Q: What does r2SCAN meta-GGA give for Mn substituting for Ti in ZrTiTa2Si8 (Pmm2) (1 in 4)?
A: The substitution energy is 1.9 eV.

Task: estimate the DFT (PBEsol) result for MnFe2B (1 1 0) (I-4) (11.8 Å slab) (remark: doubtful).
Answer: density of states within about 0.2 eV of the Fermi level 1.059 states/eV per atom, spin polarisation near the Fermi level 6.26 % and largest spin moment on one atom 2.750 μB

Task: estimate the r2SCAN meta-GGA result for an Y atom occupying a Bi lattice site in Bi2O2Te (bismuth oxytelluride) (I4/mmm) (on 1 of 10 sublattice sites).
Answer: substitution energy -5.7 eV

Q: What does HISS give for the (100) surface of AgCd2AlSe4 (I-42m) (12.0 Å film)?
A: The calculated smallest direct gap is 2.331 eV.

Q: What does HSE06 hybrid DFT give for SiO2 (Im-3m)?
A: The lattice constant a is 9.881 Å.

Task: estimate the HSE06+D3(BJ) result for a Cl atom occupying a Se lattice site (site 1 of 2) in Sn3S4Se2 (P3m1) (on 1 of 14 sublattice sites).
Answer: calculated widest gap near the Fermi level 1.424 eV and calculated gap between filled and empty levels 0.000 eV

Q: What does RS-DDH give for Pb2SSe (P4/nmm)?
A: The calculated widest gap near the Fermi level is 0.652 eV and the calculated gap between filled and empty levels is 0.652 eV.
In the lab, PbS0.5Se0.5 (alloy, Fm-3m) shows a band gap of 0.33 eV (300 K).

Q: What does HSE06 hybrid DFT give for Al substituting for Zn in Y2Rh2Zn (Immm) (25% Al)?
A: The density of states within about 0.4 eV of the Fermi level is 0.380 states/eV per atom.

Q: What does DFT (PBEsol) give for Ir substituting for Pt in Pt2In3 (P-3m1) (1 in 12)?
A: The density of states within about 0.4 eV of the Fermi level is 0.250 states/eV per atom.

Task: estimate the r²SCAN+D4 result for the (101) surface of Ca3Al2O6 (I4/mmm) (10.8 Å film).
Answer: surface energy 1.2 J/m2

Task: estimate the r2SCAN meta-GGA result for a neutral Ru vacancy in RuOsSe4 (P2/m) (24-atom supercell, referenced to the pure elements).
Answer: formation energy 2.3 eV

Q: What does HSE06 hybrid DFT give for a K atom occupying a Rb lattice site in CsRbOsO4 (I-4) (on 1 of 4 sublattice sites)?
A: The calculated widest gap near the Fermi level is 2.715 eV and the calculated gap between filled and empty levels is 2.715 eV.

Task: estimate the r²SCAN-L result for Zr3SnN (Cmcm).
Answer: density of states within about 0.4 eV of the Fermi level 0.504 states/eV per atom

Task: estimate the HISS+SOC result for YCuSTe (0 1 0) (P2_1/c) (3.7 Å slab).
Answer: ionization potential 5.1 eV

Q: What does DFT (PBEsol) give for UPdGa (10-10) (P-62m) (17.6 Å slab)?
A: The surface energy is 1.8 J/m2.

Q: What does DFT (PBEsol) give for Pd2Ni (1 0 0) (C2/m) (9.8 Å slab)?
A: The calculated band gap is 0.0 eV.